DFT-r2SCAN gives HfV6Sn4 (R-3m) a states at Fermi level with spin-orbit coupling of 0.42 per eV per atom. DFT-r2SCAN predicts that BaZnOS (P3m1) has a volume of 21.4 Å³/atom. Experimentally, BaZnOS (Cmcm) has a volume of 19.47 Å³/atom (240 K, diffraction).